Computed values

Calculations on Ba3 Ge1 Te4 (Pm-3m) with DFT-PBEsol (remark: without LO-TO splitting) yield an ω_max(Γ) of 126 cm⁻¹. With DFT-PBEsol, we obtain for Ge3Sn3N8 (Pm) a Sn-site bond length averaged over the 4 nearest neighbours of 2.019 Å. With PBE+U, we obtain for Cr1 Na3 Ni3 O8 (R-3m) a magnetic moment per atom of 0.33 Bohr magnetons per atom. With RPBE+D3, we obtain for BiSbCl3I3 (P3) an electron effective mass m* of 0.52 m_e. Calculations on ordered Mg0.2Zn0.8O (R3m) (-2.25% (0001) biaxial strain) with DFT-PBE yield a lattice constant a of 3.194 Å, a c-axis lattice parameter of 40.59 Å, a D_calc of 5.083 g cm⁻³, a mean NN distance of 1.979 Å, a shortest O–neighbor distance in the first coordination shell of 1.960 Å and a maximum distance from O to its first-shell neighbors of 1.989 Å. With optB88-vdW, we obtain for a nanosheet of Mo1 Re1 Se4 (uniaxial ε = +0.75% along the shortest lattice translation) a calculated Eg of 0.00 eV. Calculations on Fe1 La2 O4 (Fmmm) with DFT-PBEsol (remark: not the ground state) yield a magnetic moment per atom of 0.00 Bohr magnetons per atom. With PBE+SOC, we obtain for InGaMgO4 (R3m) (+3.6% shear strain between [1-100] and [0001]) a calculated Eg of 2.37 eV. With PET-OMAD-S (machine-learned potential), we obtain for a nanosheet of SnSe (tin selenide) a minimum optical phonon frequency ω_min at the Γ point (imaginary modes negative) of 29.82 cm⁻¹. With EAM (force field), we obtain for Mo5Ag (P2/m) (+2% uniaxial strain along [001]) a total energy per atom referenced to zero strain of 5.189 meV atom⁻¹ and a uniaxial stress (tension positive) of 5.163 GPa. With DFT-r2SCAN, we obtain for Ag (Im-3m) a cell volume per atom of 17.4 Å³/atom. Experimentally, Ag (Fm-3m) has a volume of 17.06 Å³/atom (diffraction). With DFT-PBE, we obtain for Ag2 O3 Se3 V2 (R3) (at 4 GPa) a lattice constant a of 5.855 Å, a c-axis lattice parameter of 16.00 Å, a D_calc of 6.318 g cm⁻³, a mean NN distance of 2.195 Å and a V-site bond length averaged over the 3 nearest neighbours of 1.821 Å. Calculations on Mo1 Ta1 W2 (P2/m) (-1% axial strain in the [010] direction) with DFT-PBE yield an electronic DOS in a window of about ±0.2 eV centered on the Fermi energy of 0.381 states/eV per atom, a mean Fermi velocity ⟨vF⟩ of 7.493 10⁵ m/s, a total energy per atom referenced to zero strain of 1.503 meV atom⁻¹ and a uniaxial stress (tension positive) of -2.989 GPa. Calculations on ordered Al0.5In0.5GaO3 (P-3m1) (-1% (0001) biaxial strain) with DFT-PBEsol yield an electron effective mass m* of 0.25 m_e. With DFT (LDA), we obtain for Co3 Ni1 Si8 (Pmmm) ([001] axis strained by +3%, remaining dimensions unchanged) a calculated Eg of 0.00 eV. With PET-MAD-S 1.6 (machine-learned potential), we obtain for SiC (silicon carbide) (P-6m2) an E − E(R3m) of 1412 meV atom⁻¹.